{"compound": "InGaAlP3", "space_group": "P3m1, trigonal", "system": "+1% biaxial strain parallel to (0001)", "method": "r2SCAN meta-GGA", "cell volume per atom [Å³ per atom]": 22.5}
{"compound": "Sc2O3", "space_group": "R-3c", "method": "r2SCAN+rVV10", "cell volume per atom [Å³ per atom]": 11.6, "experiment": "Sc2O3 (Ia-3): volume = 11.92 Å³/atom (diffraction)"}
{"compound": "W4Se7Te", "space_group": "Cm", "system": "-2.4% biaxial strain in the (100) plane", "method": "PBE+D3(BJ)", "energy relative to the unstrained structure [meV per atom]": 17.32, "average in-plane stress (tensile positive) [GPa]": -5.831}
{"compound": "RuNi2", "space_group": "Fm-3m, cubic", "method": "DFT (PBE)", "formation energy from the elements [eV/atom]": 0.74}
{"compound": "WReS2Te2", "space_group": "Pm, monoclinic", "method": "r2SCAN+rVV10", "DOS within ~0.4 eV of EF [states/eV per atom]": 0.326}
{"compound": "Ga3AlN4", "space_group": "P3m1", "system": "+1.6% uniaxial strain along [0001]", "method": "LAK", "calculated direct band gap [eV]": 2.852, "experiment": "Ga3AlN4 (alloy, P63mc): band gap = 3.95 eV (film, 106 nm, 300 K, spectroscopic ellipsometry)"}
{"compound": "1T-HfS2", "system": "+1% biaxial strain in (0001), no Poisson relaxation", "method": "PBE+D3(BJ)", "remark": "without LO-TO splitting", "highest Γ-point phonon frequency [cm⁻¹]": 328, "experiment": "unstrained HfS2 (1T, P-3m1): highest zone-centre phonon = 337.4 cm⁻¹ (single crystal, 300 K, Raman scattering)"}
{"compound": "ZrTiGe4O12", "space_group": "C2, monoclinic", "method": "TPSS", "remark": "doubtful: it includes the strain energy of another functional's geometry", "formation energy from the elements [eV/atom]": -2.12}
{"compound": "HfSi2N4", "space_group": "Imma", "method": "GFN1-xTB (tight binding)", "cell volume per atom [Å³ per atom]": 9.9}
{"compound": "tetragonal HfO2", "system": "+2% uniaxial strain parallel to [001]", "method": "PET-OMAD-S (machine-learned potential)", "energy relative to the unstrained structure [meV per atom]": 3.637, "uniaxial stress σ (positive in tension) [GPa]": 5.147}
{"compound": "CaNb2O6", "space_group": "P42/mnm, tetragonal", "method": "HSE06 hybrid DFT", "calculated direct band gap [eV]": 3.327}
{"compound": "In2GaP2Sb", "space_group": "P3m1, trigonal", "system": "sheared by +1.5% between the [0001] and [11-20] axes", "method": "PBE+D3(BJ)", "energy relative to the unstrained structure [meV per atom]": 0.445, "shearing stress [GPa]": 0.353}
{"compound": "ScInN2", "space_group": "R-3m", "method": "optB88-vdW", "harmonic mean of the directional hole effective masses [m0]": 0.429}
{"compound": "BaScBO3F2", "space_group": "P-62c, hexagonal", "method": "DFT (PBEsol)", "formation energy from the elements [eV/atom]": -3.34}
{"compound": "Ba2Fe2OS2F2", "space_group": "I4/mmm", "method": "DFT (PBEsol)", "net magnetization [μ_B/atom]": 0.87}
{"compound": "HfNiSn", "space_group": "F-43m, cubic", "system": "lattice fixed to that of HfPdSn", "method": "r2SCAN meta-GGA", "harmonic mean of the directional hole effective masses [m0]": 0.479, "maximum site-projected spin moment [μB]": 0.000}
{"compound": "half-Heusler DyPtBi", "system": "-2.25% biaxial strain parallel to (001)", "method": "DFT (PBE)", "average in-plane stress (tensile positive) [GPa]": -3.136}
{"compound": "OsSi", "space_group": "Pm-3m", "method": "optB88-vdW", "cell volume per atom [Å³ per atom]": 13.3, "experiment": "OsSi (P213): volume = 13.22 Å³/atom (diffraction)"}
{"compound": "ordered W0.5Mo0.5S2", "system": "2D form", "method": "revPBE+SOC", "calculated band gap [eV]": 1.52}
{"compound": "CoNiO2", "space_group": "P4/mmm, tetragonal", "method": "DFT (PBEsol)", "remark": "not the ground state", "formation energy from the elements [eV/atom]": -0.51}
{"compound": "Ta2WMo3C6", "space_group": "Cm, monoclinic", "system": "+3% uniaxial strain parallel to [001]", "method": "DFT (PBE)", "mean strain normal to the load axis [%]": -0.737}
{"compound": "PdGe", "space_group": "P63/mmc", "method": "DFT-LDA", "remark": "without LO-TO splitting", "highest Γ-point phonon frequency [cm⁻¹]": 249}
{"compound": "GaAlN2", "space_group": "P3m1", "method": "HSE06@PBE", "calculated direct band gap [eV]": 3.942}
{"compound": "In2SeS", "space_group": "P-6m2", "method": "vdW-DF-C09", "remark": "without LO-TO splitting", "highest Γ-point phonon frequency [cm⁻¹]": 281}
{"compound": "CuCrSbO4", "space_group": "Imma, orthorhombic", "method": "PBE+U", "unit-cell parameter a [Å]": 6.090, "unit cell dimension b [Å]": 6.517, "lattice constant c [Å]": 8.839}
{"compound": "Sn3S2Se", "space_group": "P-3m1, trigonal", "method": "DFT (PBE)", "cell volume per atom [Å³ per atom]": 26.4}
{"compound": "Mn4V3PbO12", "space_group": "R-3, rhombohedral", "method": "PBE+U", "net magnetization [μ_B/atom]": 1.05}
{"compound": "La6ZnSnC2", "space_group": "P4/mmm, tetragonal", "method": "DFT (PBEsol)", "calculated band gap [eV]": 0.00}
{"compound": "In3Na5O4", "space_group": "Pmm2, orthorhombic", "system": "+1% uniaxial strain parallel to [010]", "method": "r2SCAN meta-GGA", "longest In–X distance (X = first-shell neighbor) [Å]": 2.274}
{"compound": "Ni2WSn", "space_group": "Fm-3m", "method": "r2SCAN meta-GGA", "DOS within ~0.2 eV of EF [states/eV per atom]": 1.010, "mean carrier speed at the Fermi energy [10⁵ m/s]": 2.911}
{"compound": "Fe6AlSbN2", "space_group": "I-42m, tetragonal", "system": "lattice fixed to that of Fe6AlAsN2", "method": "DFT (PBE)", "remark": "doubtful: the cell's symmetry or starting geometry may have kept it from a lower structure", "net magnetization [μ_B/atom]": 0.27}
{"compound": "SiO2", "space_group": "P6222", "system": "+2.4% biaxial strain in the (0001) plane, other dimensions held", "method": "DFT (PBE)", "remark": "doubtful: the differences between the cells may be largely numerical noise or rounding", "effective mass of electrons [m0]": 0.51, "experiment": "SiO2 (amorphous): electron mass = 0.5 m_e (film, tunnelling effective mass, thermally grown thin oxide, Fowler-Nordheim tunnelling)"}